First-principles data

Calculations on orthorhombic FeGeSi (Ima2, No. 46) (nonmagnetic calculation) with PBE (remark: doubtful: it includes the strain energy of another functional's geometry) yield a total energy with respect to the ferromagnetically initialised solution of 101.2 meV per Fe atom.
Calculations on cubic Sb2O3 (Fd-3m, No. 227) with r²SCAN+D4 yield a CBM effective mass of 0.57 m_e.
Calculations on NaSn2As2 (R-3m) (-1.5% biaxial strain in the (0001) plane) with PET-OMAD-S (machine-learned potential) yield an energy difference ΔE with respect to the unstrained lattice of 3.295 meV atom⁻¹ and an average in-plane stress (σxx + σyy)/2 (tensile > 0) of -1.428 GPa.
Calculations on a sheet of Ge2SeTe (+2% biaxial strain in its plane) with rev-vdW-DF2 yield a calculated bandgap of 0.76 eV.
Calculations on orthorhombic VCr3B3C (Amm2, No. 38) (biaxially strained by -1.6% in the (001) plane) with PBEsol yield a distance from vanadium to the furthest atom in its first coordination sphere of 2.302 Å and an out-of-plane strain normal to (001) of 1.055 %.
With MACE-MPA-0 (machine-learned potential), we obtain for trigonal Mn3Co6Ga2Ge (P-3m1, No. 164) an average volume per atom of 11.8 Å3/atom.
Calculations on AlN (biaxially strained by +0.8% in the (10-10) plane) with LDA yield a low-frequency dielectric constant of 8.5. Experimentally, unstrained AlN (2H, P63mc) has a static permittivity of 8.5.
With PBE+D4, we obtain for tetragonal CuInTe2 (I-42d, No. 122) (biaxially strained by +1.5% in the (110) plane) an average volume per atom of 31.0 Å3/atom. In experiments on unstrained CuInTe2 (I-42d), the volume is 29.33 Å³/atom (diffraction).
With PBEsol, we obtain for BaSrIrO4 (I4mm) (+2.4% biaxial strain in the (001) plane) a lattice constant a of 4.039 Å, a length of lattice vector c of 12.72 Å, a crystal density of 7.698 g cm⁻³, a mean nearest-neighbour distance of 2.159 Å, a shortest bond length from O to its first coordination sphere of 2.024 Å and a distance from oxygen to the furthest atom in its first coordination sphere of 2.055 Å.
Calculations on 1T-HfS2 (P-3m1) with vdW-DF2 (remark: without LO-TO splitting) yield a highest-frequency Γ mode without LO–TO splitting of 317 1/cm. In experiments on it, the highest zone-centre phonon is 336 cm⁻¹ (single crystal, Raman scattering).
Calculations on monoclinic Cu2InAlO4 (C2/m, No. 12) (biaxially strained by -0.5% in the (001) plane) with RPBE yield a calculated Eg^dir of 0.914 eV.
With rev-vdW-DF2, we obtain for orthorhombic AsCl3 (P2_12_12_1, No. 19) (under uniaxial strain of -3% in the [001] direction) an average volume per atom of 27.4 Å3/atom.
Calculations on A15 Ta3Sn with r2SCAN yield a ΔEf of -0.08 eV/atom.
Calculations on tetragonal ZrSiO4 (I4_1/amd, No. 141) (under uniaxial strain of -4.5% in the [110] direction) with r2SCAN yield an energy difference ΔE with respect to the unstrained lattice of 11.09 meV atom⁻¹ and a σ (uniaxial, tension positive) of -7.082 GPa.
With PBEsol, we obtain for TiOF (R-3m) (+0.5% biaxial strain in the (0001) plane) an average volume per atom of 9.9 Å3/atom.
Calculations on cubic BiCl3 (Pm-3m, No. 221) (biaxially strained by -2% in the (001) plane) with PET-MAD-S 1.6 (machine-learned potential) yield an energy difference ΔE with respect to the unstrained lattice of 9.917 meV atom⁻¹ and an average in-plane stress (σxx + σyy)/2 (tensile > 0) of -2.141 GPa.
Calculations on a nanosheet of MoS2 (+1.6% in-plane uniaxial strain perpendicular to the shortest lattice vector) with non-SCC DFTB+LJ (tight binding) yield a calculated bandgap of 1.15 eV.
Calculations on hexagonal Pt6TiSi2 (P-6, No. 174) (-3% (0001) biaxial strain, out-of-plane dimension fixed) with PET-OMat-S (machine-learned potential) yield an energy difference ΔE with respect to the unstrained lattice of 43.95 meV atom⁻¹ and an average in-plane stress (σxx + σyy)/2 (tensile > 0) of -16.81 GPa.
Calculations on tetragonal BaCaZr2O6 (P4/mmm, No. 123) (under an applied pressure of 6 GPa) with PBE yield a CBM effective mass of 0.50 m_e.
With HSE06@PBE, we obtain for a sheet of NbOBrI (-1.5% biaxial strain in its plane) a calculated Eg^dir of 1.888 eV.
With rVV10, we obtain for hexagonal V3MoSe8 (P-6m2, No. 187) a net spin moment of 0.23 Bohr magnetons per atom.
With Stillinger-Weber (force field), we obtain for trigonal HgZnS2 (P3m1, No. 156) (under uniaxial strain of -1.6% in the [0001] direction) a frequency of the lowest Γ-point optical mode (negative values denote imaginary frequencies) of 80.92 1/cm.
With r2SCAN, we obtain for tetragonal WRh (P4/mmm, No. 123) an average volume per atom of 14.6 Å3/atom.
With PET-MAD-S 1.6 (machine-learned potential), we obtain for rhombohedral ZnGeN2 (R3m, No. 160) (+1.6% (0001) biaxial strain, out-of-plane dimension fixed) an energy difference ΔE with respect to the unstrained lattice of 7.182 meV atom⁻¹ and an average in-plane stress (σxx + σyy)/2 (tensile > 0) of 6.045 GPa.